Calculated properties

We ran r²SCAN on NaCl-type NaBr and found that its atomic volume is 26.4 A^3/atom. Experimentally, it has a volume of 26.64 Å³/atom (diffraction).

When ordered K0.75Na0.25Au2 (space group P3m1) is calculated with PBE, the atomic volume is 23.2 A^3/atom.